First-principles data

TiWCo3Ni3 [Pmm2, #25] was studied in LDA, where its D(E) averaged from about 0.2 eV below to about 0.2 eV above EF equals 0.663 states/eV per atom and its largest single-site spin moment (m_max) equals 0.000 μB.
Si2CGe [R3m] was studied in r2SCAN, where its D(E) averaged from about 0.2 eV below to about 0.2 eV above EF equals 0.097 states/eV per atom.
Within PBEsol, Pr3InN [Pm-3m, #221] (+1.6% biaxial strain in the (001) plane, other dimensions held) is found to have a D(E) averaged from about 0.2 eV below to about 0.2 eV above EF of 4.895 states/eV per atom, a DOS spin polarization near EF of 88.20 %, a largest single-site spin moment (m_max) of 2.011 μB, an E_strain of 2.603 meV/atom and a ⟨σ∥⟩ (tension positive) of 2.320 GPa.
Within r2SCAN, ordered Si0.5Sn0.5 [P3m1, #156] is found to have a D(E) averaged from about 0.2 eV below to about 0.2 eV above EF of 0.151 states/eV per atom.
Ca2VTeO6 [C2/m, #12] was studied in PBE, where its D(E) averaged from about 0.2 eV below to about 0.2 eV above EF equals 0.449 states/eV per atom, its DOS spin polarization near EF equals 100 % and its largest single-site spin moment (m_max) equals 1.001 μB.
In the lab, unstrained Ni0.5Pt0.5 (alloy, Fm-3m) shows an ordered moment of 0.28 μB (for Ni, magnetic diffuse neutron scattering). NiPt [P-6m2, #187] (+1.2% uniaxial strain along [0001]) was studied in r2SCAN, where its D(E) averaged from about 0.2 eV below to about 0.2 eV above EF equals 1.202 states/eV per atom, its Fermi-surface average of vF equals 3.016 10⁵ m/s, its DOS spin polarization near EF equals -70.20 %, its largest single-site spin moment (m_max) equals 0.908 μB and its uniaxial normal stress (compression negative) equals 3.315 GPa.
RuRhCo2 [C2/m, #12] (+2% biaxial strain in the (100) plane, other dimensions held) was studied in PBE, where its D(E) averaged from about 0.2 eV below to about 0.2 eV above EF equals 1.610 states/eV per atom, its Fermi-surface average of vF equals 2.808 10⁵ m/s, its DOS spin polarization near EF equals -16.78 %, its largest single-site spin moment (m_max) equals 1.529 μB and its ⟨σ∥⟩ (tension positive) equals 9.844 GPa.
Within LDA (VWN), SrPt2BiP [I4mm] is found to have a D(E) averaged from about 0.2 eV below to about 0.2 eV above EF of 0.527 states/eV per atom.
Ba2TaIrO6 [P4/mmm, #123] was studied in TPSS, where its D(E) averaged from about 0.2 eV below to about 0.2 eV above EF equals 0.165 states/eV per atom.
Within PBE, SnSiS [P4/nmm, #129] (at 6 GPa) is found to have a D(E) averaged from about 0.2 eV below to about 0.2 eV above EF of 0.222 states/eV per atom.
TiS2 [P-3m1, #164] (+1.2% biaxial strain in the (0001) plane) was studied in LDA (remark: doubtful), where its D(E) averaged from about 0.2 eV below to about 0.2 eV above EF equals 0.197 states/eV per atom.
Within PBE+D3(BJ), CdSn3O4 [Pmm2, #25] (at 4.5 GPa) is found to have a D(E) averaged from about 0.2 eV below to about 0.2 eV above EF of 0.126 states/eV per atom.
CoSi2 [I4/mmm, #139] was studied in PBEsol, where its D(E) averaged from about 0.2 eV below to about 0.2 eV above EF equals 0.353 states/eV per atom, its Fermi-surface average of vF equals 5.855 10⁵ m/s and its energy difference ΔE with respect to the fluorite structure equals 359.2 meV/atom.
ordered IrGe0.5Si0.5 [Pmn21, #31] (-1% uniaxial strain along [100]) was studied in PBEsol, where its D(E) averaged from about 0.2 eV below to about 0.2 eV above EF equals 0.449 states/eV per atom, its E_strain equals 0.150 meV/atom and its uniaxial normal stress (compression negative) equals -0.592 GPa.
Within PBEsol, PbHgAsBr [R3m, #160] (on the lattice of CdHgAsBr) is found to have a D(E) averaged from about 0.2 eV below to about 0.2 eV above EF of 0.313 states/eV per atom and a Fermi-surface average of vF of 3.081 10⁵ m/s.
WGeSi [Cmcm, #63] (-1% biaxial strain in the (010) plane) was studied in r2SCAN (remark: doubtful), where its D(E) averaged from about 0.2 eV below to about 0.2 eV above EF equals 0.116 states/eV per atom.
SnPt3 [Pm-3m, #221] (on the lattice of VPt3) was studied in r2SCAN+rVV10, where its D(E) averaged from about 0.2 eV below to about 0.2 eV above EF equals 0.262 states/eV per atom.
Within PBE, Lu3Sc5Se [P-62m, #189] is found to have a D(E) averaged from about 0.2 eV below to about 0.2 eV above EF of 1.255 states/eV per atom.
Experiment gives Pd (Fm-3m) a shear modulus of 48.1 GPa (293 K), a Young's modulus of 112 GPa (fcc, 298 K), a C11 of 227 GPa (fcc, 300 K) and a C12 of 173 GPa (single crystal, 298 K). Pd [Fm-3m] was studied in optB86b-vdW, where its D(E) averaged from about 0.2 eV below to about 0.2 eV above EF equals 2.164 states/eV per atom, its Fermi-surface average of vF equals 2.841 10⁵ m/s, its VRH shear modulus G equals 46.53 GPa, its Young's modulus (Voigt–Reuss–Hill average) equals 129.0 GPa, its elastic stiffness constant C11 equals 221.0 GPa and its elastic stiffness constant C12 equals 171.5 GPa.
Within r2SCAN+rVV10, Sr2ZrTaO6 [P4/mmm, #123] (on the lattice of Ba2ZrTaO6) is found to have a D(E) averaged from about 0.2 eV below to about 0.2 eV above EF of 0.204 states/eV per atom.
Within revPBE, ZrHfCN [Cm, #8] (+3% biaxial strain in the (010) plane) is found to have a D(E) averaged from about 0.2 eV below to about 0.2 eV above EF of 0.267 states/eV per atom, an E_strain of 34.53 meV/atom and a ⟨σ∥⟩ (tension positive) of 13.97 GPa.
Experiment gives Pt (Fm-3m) a shear modulus of 64 GPa (approximate, sample dependent), a Young's modulus of 172 GPa (in tension), a C11 of 347 GPa (cubic, single crystal, 298 K) and a C12 of 250.7 GPa (fcc, 298 K). Within PBEsol, Pt is found to have a D(E) averaged from about 0.2 eV below to about 0.2 eV above EF of 1.791 states/eV per atom, a Fermi-surface average of vF of 4.367 10⁵ m/s, a VRH shear modulus G of 66.02 GPa, a Young's modulus (Voigt–Reuss–Hill average) of 184.1 GPa, an elastic stiffness constant C11 of 358.3 GPa and an elastic stiffness constant C12 of 255.6 GPa.
Within PBEsol, HfTaN2 [P-6m2] is found to have a D(E) averaged from about 0.2 eV below to about 0.2 eV above EF of 0.320 states/eV per atom and a Fermi-surface average of vF of 4.979 10⁵ m/s.
Within LDA, β-ZrSi [Cmcm] (-1.5% biaxial strain in the (010) plane) is found to have a D(E) averaged from about 0.2 eV below to about 0.2 eV above EF of 0.259 states/eV per atom, an E_strain of 8.858 meV/atom and a ⟨σ∥⟩ (tension positive) of -5.851 GPa.